GeSi<sub>7</sub> in No. 215 | r2SCANh | calculated smallest direct band-gap energy E<sub>g</sub>,dir 1.01 eV | calculated E<sub>g</sub> (with SOC) 0.98 eV | mass density 2.74 g/cc | decomposition energy (negative if stable) 4 meV per atom
Cr2GaC in P63/mmc | DFT (r2SCAN) | magnetic moment per atom 0.00 μB per atom
2H-MoS<sub>2</sub> in No. 194 | r2SCAN+rVV10 | average volume per atom 18.1 Å^3/atom; vs expt.: volume = 17.86 Å³/atom (diffraction)
AlY<sub>3</sub>O<sub>6</sub> in No. 36 | DFT (r2SCAN) | shear modulus 71 GPa | Young modulus 184 GPa
Cu3GaTe4 in Pmn21 | r2SCAN+rVV10 (remark: without scattering by electrons; metallic, and in good metals electrons carry most of the heat; the lattice part leaves out scattering by electrons, so may be too high) | κ<sub>lat</sub> along the a axis at 300 K from the phonon Boltzmann equation in r2SCAN 8.32 W/mK | lattice thermal conductivity along the b axis at 300 K (BTE, r2SCAN) 8.68 W/mK | phonon thermal conductivity along the c axis at 300 K from r2SCAN Boltzmann transport calculations 11.77 W/mK | isotopically pure average lattice thermal conductivity at 300 K (r2SCAN, BTE) 9.77 W/mK | largest eigenvalue of κ<sub>lat</sub> (r2SCAN, phonon BTE, T = 300 K) 11.77 W/mK
InGeTe3 in P-31m | strained cells' stresses (r2SCAN+rVV10) | longitudinal modulus M passed to AMSET 47 GPa
Pb3GeO8 in Immm | DFT (r2SCAN) | mass density 8.83 g/cc | decomposition energy (negative if stable) 73 meV per atom | E<sub>coh</sub> per atom 3.99 eV per atom
CdPb<sub>2</sub>TeO<sub>6</sub> in No. 15 | Meep, on r2SCAN with the gap of HSE06 | efficiency of one zone of a flat lens at a wavelength of 633 nm 44 %
HfSrGeO<sub>5</sub> in No. 15 | the Bethe-Salpeter equation for an X-ray absorption spectrum (on r2SCAN's bands) (remark: at one of O's 3 sites) | X-ray absorption cross section at the first maximum of the oxygen K edge from the Bethe–Salpeter equation 1.30 Mb
GaZn<sub>2</sub>AgS<sub>4</sub> in No. 121 | HSE06, of the electrons alone, at long wavelengths | optical anisotropy Δn 0.018 | optical index n 2.334
CuBe2GaTe4 in I-42m | strained cells' levels (r2SCAN, without spin-orbit coupling) | deformation potential Ξ of the conduction band 0.7 eV
Zn<sub>16</sub>Cu<sub>7</sub>Zr<sub>6</sub> in No. 225 | DFT (r2SCAN) | formation energy from the elements -0.28 eV per atom
Cd3BeTe4 in I-42m, temperature: 300 | DFT (r2SCAN) | largest eigenvalue of κ<sub>lat</sub> (r2SCAN, phonon BTE, T = 300 K) 4.59 W/mK | isotopically pure average lattice thermal conductivity at 300 K (r2SCAN, BTE) 4.42 W/mK | 4ph scattering rate Γ<sub>4ph</sub> normalised by the total rate for heat-carrying modes at 300 K (BTE with r2SCAN force constants) 19.9 % | Λ at κ<sub>cum</sub>/κ<sub>L</sub> = 0.5 (r2SCAN phonon BTE, 300 K) 105.5 nm | κ<sub>lat</sub> along the a axis at 300 K from the phonon Boltzmann equation in r2SCAN 4.59 W/mK | lattice thermal conductivity along the b axis at 300 K (BTE, r2SCAN) 4.59 W/mK
ZnBaF<sub>4</sub> in No. 36 | DFT (r2SCAN) | calculated energy gap 5.44 eV
SrBaNBr in No. 166 | hybrid DFT (HSE06) | calculated smallest direct band-gap energy E<sub>g</sub>,dir 2.44 eV | mass density 4.94 g/cc | decomposition energy (negative if stable) 9 meV per atom
lanarkite-type MoPb<sub>2</sub>O<sub>5</sub> | DD-r2SCANH with spin-orbit coupling | offset of the lowest direct gap above the band gap computed with DD-r²SCANH 0.31 eV
TiScN<sub>2</sub> in No. 141, (100) face | DFT (r2SCAN) | E<sub>vac</sub> − E<sub>F</sub> 2.36 eV
WBa<sub>3</sub>N<sub>4</sub> in No. 61 | DFT (r2SCAN) | average volume per atom 21.7 Å^3/atom
double perovskite TaLuBa<sub>2</sub>O<sub>6</sub> | r2SCAN0 | average volume per atom 14.6 Å^3/atom
InNaCl<sub>3</sub> in No. 4, (102) face | DFT (r2SCAN) (remark: perhaps lowered by a distortion) | surface energy γ 0.19 J/m²
Sc<sub>5</sub>Si<sub>6</sub> in No. 65, (151) face | DFT (r2SCAN) | surface energy γ 1.22 J/m²
CaHgO2 in R-3m | Boltzmann equation in r2SCAN | off-diagonal share of the lattice thermal conductivity at 300 K from r2SCAN Boltzmann transport 0.99 % | lattice thermal conductivity anisotropy ratio κ<sub>max</sub>/κ<sub>min</sub> at 300 K (BTE, r2SCAN) 1.49 | smallest principal value of the lattice thermal conductivity tensor at 300 K calculated with the r²SCAN functional 14.49 W/mK | r2SCAN BTE mode-averaged phonon linewidth normalized by frequency at 300 K 2.16 % | orientation-averaged phonon thermal conductivity at 300 K from r²SCAN Boltzmann transport calculations 16.84 W/mK
InLuO<sub>3</sub> in No. 148 | DFT (r2SCAN) | shear modulus 69 GPa | Young modulus 182 GPa
Cu<sub>2</sub>ScLaSi<sub>2</sub> in No. 164 | DFT (r2SCAN) | average volume per atom 18.4 Å^3/atom